DFT results

At the PBE level, ordered Ba0.5Sr0.5ZrO3 (P4/mmm) shows a calculated band gap of 3.14 eV.
At the GW (G0W0 from PBE) level, FeSi-type GeRu (remark: doubtful: the step to a band edge, which was taken from another method's bands, may not hold here) shows a calculated band gap of 0.25 eV. As measured, GeRu (P213) has a band gap of 0.15 eV (B20 cubic, ceramic, electrical resistivity).
At the PBE level, NbO6RuTa (C2/m) shows a calculated band gap of 0.00 eV.
According to LDA, ordered Mg0.25Cd0.5Zn0.25Te (Cm) has a calculated band gap of 0.87 eV.
According to HSEsol, CdZn2Te3 (I-4m2) has a calculated band gap of 1.91 eV.
At the PBE level, strontium nitride chloride (Sr2NCl) (R-3m) (under biaxial strain of -4.5% in the (0001) plane) shows a calculated band gap of 1.86 eV.
At the TPSS level, Hf2NiSi4Ti (Pm) ([100], [010] shear strain component = +5.4%) shows a calculated band gap of 0.00 eV.
According to PBE+D3, GeLi2S4Sr (I-42m) (biaxially strained by +1.6% in the (001) plane, cell otherwise fixed) has a calculated band gap of 2.15 eV. In experiments on unstrained GeLi2S4Sr (I-42m), the band gap is 3.75 eV (powder, optical absorption edge).
According to r2SCAN, Ga2Al2P3Sb (Pm) has a calculated band gap of 0.83 eV.
According to HSE06, a 2D sheet of germanium(IV) selenide (GeSe2) (biaxial strain ε∥ = +1.6%) has a calculated band gap of 0.67 eV.
At the PBE level, BaGeO2S (P4/mmm) (at the lattice parameters of BaTiO2S) shows a calculated band gap of 0.00 eV.
At the r2SCAN level, TaNbCN (P4/mmm) (+2.4% biaxial strain in the (001) plane, other dimensions held) shows a calculated band gap of 0.00 eV.
According to WC, Ru3AuAlB7 (Pm) (+2% biaxial strain in the (001) plane, other dimensions held) has a calculated band gap of 0.00 eV.
At the PBE+D3(BJ) level, AlGaS3 (Cm) shows a calculated band gap of 1.35 eV.
At the PBE0@PBE level, Al2AsO8P (P222) shows a calculated band gap of 6.15 eV.
According to vdW-DF-cx, MnNbSi (P-62m) has a calculated band gap of 0.00 eV.